Relaxed structures from a DFT study of interstitial Ru in Ge (Fd-3m)

They can include metastable forms and reference structures, such as a clean host or a free molecule. Learned potentials proposed many of the starting structures, and made any amorphous part.

A periodic cell (Ge54Ru, charge -1, net moment 1 μB), relaxed in r2SCAN with forces of up to 0.13 eV/Å left:
55
Lattice="8.5147 -8.5147 0 8.5147 0 8.5147 0 -8.5147 8.5147" pbc="T T T"
Ge 4.979 -3.575 2.098
Ge 7.844 -6.37 2.151
Ge 2.164 -0.67 2.176
Ge 9.225 -10.648 3.536
Ge 6.401 -7.814 3.544
Ge 3.545 -4.975 3.534
Ge 4.97 -6.394 4.947
Ge 7.832 -3.562 4.94
Ge 5.015 -0.766 4.917
Ge 7.823 -9.225 4.968
Ge 10.75 -6.31 4.999
Ge 2.124 -3.56 4.956
Ge 6.386 -10.678 6.348
Ge 9.289 -7.781 6.334
Ge 9.204 -13.507 6.359
Ge 12.075 -10.646 6.362
Ge 3.544 -7.824 6.364
Ge 6.404 -4.974 6.367
Ge 7.803 -12.081 7.779
Ge 4.969 -9.263 7.753
Ge 10.673 -9.21 7.774
Ge 2.114 -6.403 7.769
Ge 7.844 -6.399 7.753
Ge 13.43 -6.295 7.827
Ge 4.976 -3.55 7.773
Ge 10.48 -3.403 7.93
Ge 7.768 -0.684 7.851
Ge 6.426 -7.853 9.133
Ge 6.412 -13.505 9.223
Ge 12.061 -13.494 9.168
Ge 9.257 -10.662 9.173
Ge 14.886 -10.667 9.25
Ge 12.093 -7.801 9.21
Ge 9.242 -16.315 9.254
Ge 3.562 -10.609 9.264
Ge 9.175 -4.988 9.271
Ge 4.995 -6.427 10.51
Ge 10.663 -12.075 10.601
Ge 7.825 -9.26 10.578
Ge 13.47 -9.24 10.65
Ge 10.647 -6.411 10.624
Ge 7.754 -3.582 10.694
Ge 6.42 -10.688 12.014
Ge 9.221 -7.837 12.024
Ge 12.163 -16.28 12.072
Ge 14.831 -13.573 12.056
Ge 9.293 -13.483 12.081
Ge 12.065 -10.681 12.068
Ge 13.422 -12.106 13.519
Ge 10.636 -9.242 13.455
Ge 7.797 -6.438 13.458
Ru 13.347 -14.712 13.817
Ge 14.898 -16.374 14.911
Ge 9.152 -10.579 14.891
Ge 11.914 -13.277 15.149

A periodic cell (Ge54Ru, charge -1, net moment 1 μB), relaxed in HSE06:
55
Lattice="8.5147 -8.5147 0 8.5147 0 8.5147 0 -8.5147 8.5147" pbc="T T T"
Ge 7.803 -6.372 2.156
Ge 4.96 -3.531 2.15
Ge 2.151 -0.646 2.172
Ge 9.226 -10.623 3.544
Ge 6.372 -7.806 3.561
Ge 3.537 -4.963 3.569
Ge 7.805 -9.219 4.973
Ge 4.957 -6.387 4.981
Ge 10.69 -6.284 4.956
Ge 2.117 -3.531 4.971
Ge 7.77 -3.516 5.013
Ge 4.962 -0.642 4.95
Ge 6.361 -10.689 6.336
Ge 9.265 -7.766 6.339
Ge 9.21 -13.495 6.381
Ge 12.077 -10.608 6.368
Ge 3.526 -7.802 6.407
Ge 6.36 -4.951 6.416
Ge 7.783 -12.08 7.778
Ge 4.946 -9.276 7.755
Ge 10.65 -9.201 7.776
Ge 2.13 -6.365 7.815
Ge 7.837 -6.372 7.768
Ge 4.937 -3.526 7.81
Ge 13.47 -6.384 7.86
Ge 10.6 -3.509 7.894
Ge 7.785 -0.681 7.856
Ge 6.525 -7.963 9.104
Ge 12.138 -13.542 9.204
Ge 9.249 -10.673 9.174
Ge 9.234 -16.289 9.256
Ge 6.385 -13.472 9.26
Ge 3.538 -10.606 9.277
Ge 14.88 -10.648 9.253
Ge 12.048 -7.817 9.263
Ge 9.185 -4.963 9.277
Ge 5.161 -6.529 10.402
Ge 10.594 -12.06 10.622
Ge 7.869 -9.294 10.651
Ge 13.455 -9.246 10.673
Ge 10.623 -6.39 10.665
Ge 7.766 -3.55 10.687
Ru 12.237 -13.612 11.726
Ge 12.131 -16.218 12.03
Ge 14.855 -13.548 12.032
Ge 9.181 -13.436 12.107
Ge 12.01 -10.655 12.088
Ge 6.374 -10.617 12.092
Ge 9.209 -7.816 12.092
Ge 13.4 -12.129 13.487
Ge 10.618 -9.23 13.517
Ge 7.771 -6.389 13.476
Ge 14.889 -16.301 14.945
Ge 12.023 -13.454 15.03
Ge 9.193 -10.623 14.966
